Simulation summary

(11-20) SrPtTeO<sub>6</sub> surface (P312), 7.9 Å thick film
functional: DFT-HSE06
electron affinity χ: 4.72 eV

SiO<sub>2</sub> (P1)
functional: DFT-HSE06
volume: 17.1 Å^3/atom
experiment: volume 14.74 Å³/atom (diffraction)

(100) RbSnCl<sub>3</sub> surface (P2<sub>1</sub>/m), 5.5 Å thick film
functional: HSEsol
calculated minimum direct energy gap: 4.577 eV

Rh<sub>5</sub>Co<sub>8</sub>Ni<sub>3</sub> (P3m1), iron-on-cobalt substitution (site 4 of 8), doped with 12.5% iron
functional: HISS
remark: doubtful: the cell isn't fully relaxed
electronic density of states near the Fermi level (within about 0.4 eV): 0.320 states/eV per atom
spin polarization around the Fermi energy: -28.42 %
M<sub>tot</sub> per cell: 27.19 μ_B
maximum local spin moment: 3.511 μ_B

Sr<sub>2</sub>PtPd<sub>3</sub>Si<sub>4</sub> (C222), nickel-on-palladium substitution (4-fold site), 1 out of 9
functional: DFT-r2SCAN
substitution energy E<sub>sub</sub>: 0.54 eV

Mo<sub>5</sub>Si<sub>3</sub> (C2/c), hafnium-on-molybdenum substitution (15-fold site), 1 out of 20
functional: DFT-r2SCAN
electronic density of states near the Fermi level (within about 0.4 eV): 0.567 states/eV per atom

Th3P4-type Np<sub>3</sub>As<sub>4</sub>
functional: DFT-PBEsol
electronic density of states near the Fermi level (within about 0.4 eV): 2.454 states/eV per atom
spin polarization around the Fermi energy: 86.82 %
maximum local spin moment: 2.941 μ_B
experiment: ordered moment 1.7 μB (for Np, 0 K, Mössbauer spectroscopy)

(100) SrCuSeF surface (P4/nmm), 8.0 Å thick film
functional: DFT-HSE06
ionization potential (IP): 4.47 eV